crystal; symmetry; case; method; remark; computed bandgap energy [eV]; measured
Zn2SSe; Cm; -; PBEsol0; -; 2.80; -
Ga3InSb4; P-43m; -; revTPSS; -; 0.00; Ga0.75In0.25Sb (alloy, F-43m): band gap 0.5 eV (polycrystal, 300 K, electrical and optical)
SnSSe; P3m1; sheet, 2 layers; DFT (LDA); -; 0.69; SnSSe (alloy, P-3m1): band gap 1.59 eV (nanostructure, diffuse reflectance)
GaIn2P3 (11-20) surface; P3m1; 8.1 Å film; PBE0@PBE; -; 2.64; -
TiZrN2 (11-20) surface; R-3m; 9.3 Å film; DFT (LDA); -; 0.00; -
Zr3HfO8; P-4m2; -; PBEsol0; -; 6.45; -
Ga3As2Sb (1 0 0) surface; I-4m2; 8.4 Å film; hybrid DFT (HSE06); -; 1.35; -
InScN2; -; (100) film, about 10 Å thick ({110} on the underlying cubic axes), with Ga for the outermost Sc; DFT-PBEsol; -; 0.00; -
SnPb3S2Se2; -; sheet; hybrid DFT (HSE06); doubtful: the step to a band edge, which was taken from another method's bands, may not hold here; 1.90; -
rhombohedral bismuth selenide; R-3m; sheet, 2 layers; HSE06@PBE; -; 0.84; Bi2Se3 (tetradymite-type, 6 quintuple layers, R-3m): optical gap 0.5 eV (few layers, film, 6 layers, optical absorption)
Al2GaNb3N8; Pm; -; rev-vdW-DF2; -; 1.61; -
MoW2Si6 (0 0 1) surface; C222; 19.8 Å film; HSE03; -; 0.00; -